vdW-DF run on Si3N4 in P6_3/m, P = 20 GPa, initial space group P63/m (remark: doubtful: it includes the strain energy of another functional's geometry) finished: enthalpy difference with respect to the I-43d structure = 13.89 meV atom⁻¹
DFT (r2SCAN) run on TiAl2 in Cmmm finished: cell volume per atom = 16 Å³ per atom [experimental value: volume 16.09 Å³/atom (diffraction)]